Simulation summary

GaAl3Pd4 (Im-3m) / DFT (PBEsol) / DOS within ~0.4 eV of EF 0.314 states/eV per atom / highest Γ-point phonon frequency of the simulation cell 282.7 1/cm / ΔH_mix relative to PdAl (Pm-3m) and PdGa (Pm-3m) 2.921 meV atom⁻¹
Mg6Ni3RhCo2 (Immm), -1% isotropic strain within the (001) plane / DFT (PBEsol) / DOS within ~0.4 eV of EF 0.891 states/eV per atom / E(ε) − E(0) 1.985 meV atom⁻¹ / mean biaxial stress (tension positive) -2.392 GPa
VZrB4 (P6/mmm), (1+1) SL / hybrid DFT (HSE06) / DOS within ~0.4 eV of EF 0.258 states/eV per atom
Sc3N2 (C2/m) / DFT (PBEsol) / DOS within ~0.4 eV of EF 0.362 states/eV per atom
NiCo2Si3P6 (C2) / r²SCAN+rVV10 / DOS within ~0.4 eV of EF 0.456 states/eV per atom
Cu10PtCo (C2/m) / PBEsol+SOC / DOS within ~0.4 eV of EF 0.576 states/eV per atom / maximum site-projected spin moment 1.377 μ_B / largest orbital moment magnitude on any atom 0.134 μ_B
NiNbB4 (Cmmm) / TM / DOS within ~0.4 eV of EF 0.386 states/eV per atom
GaMn2V (P4/mmm) / DFT (r2SCAN) (remark: doubtful) / DOS within ~0.4 eV of EF 0.358 states/eV per atom / spin polarization near EF 35.41 % / highest Γ-point phonon frequency of the simulation cell 291.8 1/cm / maximum site-projected spin moment 3.347 μ_B [experiment: GaMn2V (Fm-3m): ordered moment = -1.28 μB (for Mn, 295 K, neutron diffraction at room temperature)]